First-principles data

zinc-blende GaP in F-43m by LAK → computed smallest valence-to-conduction band gap at the same k-point 2.588 eV [experimental value: smallest direct gap = 2.76 eV (300 K)]
OSn, two-dimensional crystal, +2% equibiaxial in-plane strain by DFT (PBE) → computed smallest valence-to-conduction band gap at the same k-point 2.907 eV
BO4Sb in P3121 by HSEsol → computed smallest valence-to-conduction band gap at the same k-point 4.066 eV
hexagonal BN, [1-100] axis strained uniaxially by -1% by GFN1-xTB (tight binding) → computed smallest valence-to-conduction band gap at the same k-point 3.378 eV [experimental value: BN (hexagonal layered, P63/mmc): smallest direct gap = 6.36 eV (film, 300 K, photocurrent excitation spectroscopy)]
Al2GaN3 in P3m1, [0001] axis strained by +3%, remaining dimensions unchanged by HSE06@PBE → computed smallest valence-to-conduction band gap at the same k-point 3.968 eV [experimental value: Al2GaN3 (alloy, P63mc): band gap = 4.87 eV (film, optical transmittance and reflectance)]
AlLa3O6 in P3m1 by HSE06@PBE → computed smallest valence-to-conduction band gap at the same k-point 4.076 eV
BaHf2O6Pb in P4/mmm by WC → computed smallest valence-to-conduction band gap at the same k-point 3.496 eV
HfO4Zr in P-4m2 by GW (G0W0@LDA) → computed smallest valence-to-conduction band gap at the same k-point 6.130 eV
6H-CSi, [11-20], [0001] shear strain component = +3.6% by GFN1-xTB (tight binding) → computed smallest valence-to-conduction band gap at the same k-point 2.929 eV [experimental value: unstrained CSi (cubic, F-43m): smallest direct gap = 6.0 eV (300 K)]
S7Se3Sn5 in P3m1, P3m1 ordering, 10% unlike pairs by DFT (LDA) → computed smallest valence-to-conduction band gap at the same k-point 0.789 eV
AlN2Sc in P4/mmm, at 9 gigapascals by PBE0 → computed smallest valence-to-conduction band gap at the same k-point 2.485 eV
BiSb3Se4Te2 in Pm by GW (G0W0@PBEsol) → computed smallest valence-to-conduction band gap at the same k-point 0.441 eV